First-principles data

Au1 Ba2 Si1 in #160 | DFT (r2SCAN) | formation enthalpy: -0.6 eV/atom
Al2 Mg2 Sr1 in #139, constrained to the SrMg2In2 lattice | hybrid DFT (HSE06) | calculated band gap Eg: 0.0 eV
beta-MoB2 in R-3m, at 5 GPa | PET-MAD-S 1.6 (machine-learned potential) (remark: without LO-TO splitting) | ω_max(Γ): 916 cm^-1
Zn2PBr in I-42d, -1.5% uniaxial strain along [001] | DFT (PBEsol) | total energy per atom referenced to zero strain: 0.689 meV/atom | uniaxial stress (+ tensile, − compressive): -0.631 GPa
Hg1 K1 Rb1 Te1 in #119 | DFT (PBEsol) | mean atomic volume: 36 A^3/atom
ordered Mg0.75Cd0.25O in #25 | optB86b-vdW (remark: doubtful: it includes the strain energy of another functional's geometry) | formation enthalpy: -2.4 eV/atom
F6 Rb1 Ru1 in #166 | r2SCAN+SOC | highest spin magnetic moment among all atomic sites: 2.170 μ_B | maximum absolute local orbital moment: 0.029 μ_B
ordered Mg0.2Zn0.8O in #139 | hybrid DFT (HSE06) | calculated band gap Eg: 3.0 eV [measured: Mg0.2Zn0.8O (wurtzite, P63mc): band gap = 3.58 eV (film, 300 K, UV-Vis transmittance and reflectance)]
Cs2LiTlCl6 in Fm-3m | DFT (PBEsol) (remark: without LO-TO splitting) | ω_max(Γ): 264 cm^-1
Ag1 Ga1 Ti1 Zn1 in #99 | DFT (PBEsol) | B0: 119 GPa
Ta4VC2N3 in P3m1 | DFT (PBEsol) | mean atomic volume: 10 A^3/atom
ordered Ga0.8Al0.2N in #82 | DFT (LDA) | calculated band gap Eg: 2.4 eV [measured: Ga0.8Al0.2N (alloy, P63mc): optical gap = 3.88 eV (film, n-type, on sapphire, from transmission cut-off near 320 nm, nominal composition, optical transmission)]
Au2 Cu1 Si1 Te4 in #82 | optB88-vdW | formation enthalpy: 0.0 eV/atom
K2 Mg1 Se4 Sn1 in #82 | DFT (LDA) | mean atomic volume: 29 A^3/atom
As1 Cu1 O1 Pd1 in #129 | WC | electronic DOS in a window of about ±0.2 eV centered on the Fermi energy: 0.534 states/eV per atom
Li4 Sb2 Sr1 in #166 | PET-OMAD-S (machine-learned potential) | shear modulus (VRH average): 23.13 GPa | Young's modulus E in the Hill approximation: 55.24 GPa | elastic stiffness c11: 75.24 GPa | elastic stiffness c12: 12.87 GPa | elastic stiffness c13: 9.17 GPa | elastic stiffness c33: 60.09 GPa
As2 Cd1 Hf1 in #166 | hybrid DFT (HSE06) | formation enthalpy: -0.5 eV/atom
TaNbPd2 in P4/mmm | DFT (PBEsol) | mean atomic volume: 16 A^3/atom
chalcopyrite LiInS2 in I-42d | DFT (r2SCAN) | me*: 0.32 mₑ
LaTaSbO in P4/nmm | DFT (r2SCAN) | electronic DOS in a window of about ±0.2 eV centered on the Fermi energy: 0.615 states/eV per atom
Cu1 I1 O6 Sr1 in #149, uniaxial strain ε = +1.5% along [1-100] | optB88-vdW+U | magnetic moment per atom: 0.2 Bohr magnetons per atom
Li2 Na1 Rh3 Sn3 Zr3 in #44, pressurized to 12 GPa | hybrid DFT (HSE06) | mean atomic volume: 16 A^3/atom
CaLaNS in R3m | DFT (LDA) | mean atomic volume: 20 A^3/atom
Ba1 La1 N1 O1 in #160 | MACE-MPA-0 (machine-learned potential) | shear modulus (VRH average): 41.69 GPa | Young's modulus E in the Hill approximation: 107.5 GPa | elastic stiffness c11: 148.9 GPa | elastic stiffness c12: 54.88 GPa | elastic stiffness c13: 49.29 GPa | elastic stiffness c33: 158.5 GPa
VNb in Fd-3m, on the lattice of TaNb | hybrid DFT (HSE06) | calculated band gap Eg: 0.0 eV
Cr1 Cu1 Se2 in #160, pressurized to 10 GPa | DFT (PBEsol) | magnetic moment per atom: 0.7 Bohr magnetons per atom
In1 Zn1 in #227 | TM | mean atomic volume: 20 A^3/atom
Au1 Cl1 Rb2 in #166 | SevenNet-0+D3(BJ) (machine-learned potential) (remark: doubtful: it relaxed to a cell whose proportions differ from the given one's by over 8%) | elastic stiffness c44: 16.24 GPa | Poisson's ratio νH in the Hill approximation: 0.266 | aggregate compressional wave velocity VP: 2.694 km/s | vt (polycrystal): 1.522 km/s | elastic Debye temperature θD: 148.7 K
Bi1 In2 O8 Sb1 in #71 | DFT (r2SCAN) (remark: without LO-TO splitting) | ω_max(Γ): 727 cm^-1
B1 Ge1 Li1 O4 in #82 | hybrid DFT (HSE06) | formation enthalpy: -2.2 eV/atom
Cu5 Pt2 Rh1 in #139 | r2SCAN+SOC | calculated band gap Eg: 0.0 eV
Br4 C2 S2 in #14, constrained to the C2Cl4S2 lattice | r2SCAN+D3(BJ) (remark: without LO-TO splitting) | ω_max(Γ): 814 cm^-1